Q: What does PBE+U give for Rb₂Mn₃GeF₁₂ [R3̄m]?
A: The net magnetic moment μ is 0.3 Bohr magnetons per atom.

Task: estimate the r²SCAN result for In₆VGe₂O₉ [I4/mmm].
Answer: net magnetic moment μ 0.2 Bohr magnetons per atom

Task: estimate the AM05 result for VNbO₄ [Cmmm] ((100) in-plane biaxial strain of +1%).
Answer: net magnetic moment μ 0.3 Bohr magnetons per atom

Q: What does WC give for MnCoPt₃Ni₃ [P4̄m2]?
A: The net magnetic moment μ is 0.0 Bohr magnetons per atom.

Task: estimate the WC result for Fe₂O₃ [R3̄c] ((0001) biaxial strain, ε_∥ = -4.5%, ε_⊥ = 0).
Answer: net magnetic moment μ 0.4 Bohr magnetons per atom
Experiment gives unstrained Fe2O3 (γ) a saturation moment per atom of 0.48 μB (0 K).

Q: What does LDA give for Ag₂CoSnO₄ [C2/m] (AFM, alternating (001) planes)?
A: The net magnetic moment μ is 0.0 Bohr magnetons per atom.

Task: estimate the PBE+U result for K2LiV3F12 [R-3m].
Answer: net magnetic moment μ 0.3 Bohr magnetons per atom

Task: estimate the PBEsol result for MoTiTe₄ [P4/mmm] ((001) in-plane biaxial strain of +0.75%).
Answer: net magnetic moment μ 0.4 Bohr magnetons per atom

Q: What does PBE+U give for alpha-FeSO₄ (uniaxially strained by +2.4% along [100], zero transverse strain)?
A: The net magnetic moment μ is 0.7 Bohr magnetons per atom.

Task: estimate the PBE result for ScNiSb [F4̄3m] (in the HoNiSb lattice).
Answer: net magnetic moment μ 0.0 Bohr magnetons per atom

Task: estimate the RPBE result for AlBiFe₂O₆ [R3] (in the ScBiFe₂O₆ lattice).
Answer: net magnetic moment μ 0.0 Bohr magnetons per atom

Task: estimate the PBEsol result for Mn₂Fe₂PdNi₃ [P4mm] (uniaxially strained by +0.75% along [001]).
Answer: net magnetic moment μ 1.8 Bohr magnetons per atom

Q: What does PW91 give for L10 PdFe [P4/mmm]?
A: The net magnetic moment μ is 1.6 Bohr magnetons per atom.
When Fe0.5Pd0.5 (alloy, Fm-3m) is measured, the saturation moment per atom is 1.604 μB.

Task: estimate the PBE+D3(BJ) result for MoVS₂Se₂ [P3m1].
Answer: net magnetic moment μ 0.1 Bohr magnetons per atom

Q: What does r²SCAN give for HgMnF₅ [P2₁/c]?
A: The net magnetic moment μ is 0.6 Bohr magnetons per atom.

Q: What does r²SCAN give for CaCr₂Ga₂O₇ [C2/c]?
A: The net magnetic moment μ is 0.5 Bohr magnetons per atom.

Task: estimate the AM05 result for NbWCo₄ [F4̄3m] (remark: doubtful).
Answer: net magnetic moment μ 0.0 Bohr magnetons per atom

Task: estimate the PBE result for CoRu [R-3m] (remark: not the ground state; doubtful).
Answer: net magnetic moment μ 0.4 Bohr magnetons per atom

Q: What does PBEsol give for GdY₃Ni₄Sb₄ [P4̄3m]?
A: The net magnetic moment μ is 0.6 Bohr magnetons per atom.

Q: What does PBE give for a 2D form of VTe₂ (uniaxial strain of +0.75% in the sheet plane, transverse to the shortest primitive vector)?
A: The net magnetic moment μ is 0.3 Bohr magnetons per atom.

Task: estimate the r²SCAN result for Na2WMn3O8 [C2/c].
Answer: net magnetic moment μ 0.9 Bohr magnetons per atom

Task: estimate the r²SCAN result for LiErTa [P6₃/mmc].
Answer: net magnetic moment μ 1.1 Bohr magnetons per atom

Q: What does PBE give for Mn₂SSe [P3m1] ((101̄0) in-plane biaxial strain of +0.8%) (remark: not the ground state)?
A: The net magnetic moment μ is 2.5 Bohr magnetons per atom.

Q: What does PBE+U give for LiSr₂Mn₃O₆ [Fmmm]?
A: The net magnetic moment μ is 0.8 Bohr magnetons per atom.

Q: What does LDA give for CdCuO₂ [P3m1] (uniaxially strained by +2.4% along [0001], zero transverse strain)?
A: The net magnetic moment μ is 0.0 Bohr magnetons per atom.

Q: What does r²SCAN give for CoCu2 [Fm-3m]?
A: The net magnetic moment μ is 0.7 Bohr magnetons per atom.

Q: What does RPBE give for CoAg [P6̄m2]?
A: The net magnetic moment μ is 0.9 Bohr magnetons per atom.

Task: estimate the PBE result for MnFeNi₂ [P4/mmm] ((001) in-plane biaxial strain of -1%).
Answer: net magnetic moment μ 0.0 Bohr magnetons per atom

Task: estimate the PBEsol result for Ba₂CoMoO₆ [Fm3̄m] (pressurized to 4.5 GPa).
Answer: net magnetic moment μ 0.3 Bohr magnetons per atom

Q: What does rev-vdW-DF2 give for FeZnTe₂ [P4̄m2] (uniaxially strained by +3.6% along [110])?
A: The net magnetic moment μ is 0.0 Bohr magnetons per atom.

Task: estimate the LDA result for a 2D form of Ge₂MoCrTe₆ (isotropic in-plane strain of -2%).
Answer: net magnetic moment μ 0.5 Bohr magnetons per atom

Q: What does PBEsol give for W₃Mn [R3̄m] (in the W₃Re lattice)?
A: The net magnetic moment μ is 0.4 Bohr magnetons per atom.